Computed values

Q: What does DFT-PBEsol give for ordered PtNiGe0.5Si1.5 (Pm)?
A: The volume is 13.9 Å³/atom.

Task: estimate the DFT-PBE result for ordered TlInI0.5Cl0.5Br (P4mm).
Answer: calculated bandgap 1.55 eV

Task: estimate the EAM (force field) result for PtNi3Cu2Al4 (P3m1) (biaxial ε∥ = -0.5%, (10-10) plane).
Answer: volume 14.8 Å³/atom

Q: What does PET-OMAD-S (machine-learned potential) give for ordered Cd0.5Zn0.5S (P3m1) (at the lattice parameters of CdZnSe2)?
A: The Hill shear modulus is 23.08 GPa, the VRH Young's modulus is 56.60 GPa, the elastic modulus C11 is 64.50 GPa, the elastic modulus C12 is 20.73 GPa, the elastic modulus C13 is 15.48 GPa and the elastic modulus C33 is 78.03 GPa.

Q: What does vdW-DF-C09 give for ordered W0.5Mo0.5Se1.75Te0.25 (P3m1)?
A: The electron band mass is 0.82 m_e.

Q: What does DFT-PBEsol give for PbZrO3 (I4/mcm)?
A: The volume is 14.0 Å³/atom.
As measured, PbZrO3 (Pbam) has a volume of 14.25 Å³/atom (300 K, diffraction).

Task: estimate the DFT (LDA) result for dhcp aluminum (pressurized to 3 GPa).
Answer: density of states within about 0.2 eV of the Fermi energy 0.391 states/eV per atom and mean Fermi velocity ⟨vF⟩ 12.92 10⁵ m/s

Task: estimate the HSE06@PBE result for Cs2TlBiBr6 (Fm-3m) (-2.25% biaxial strain in the (001) plane).
Answer: calculated bandgap 1.92 eV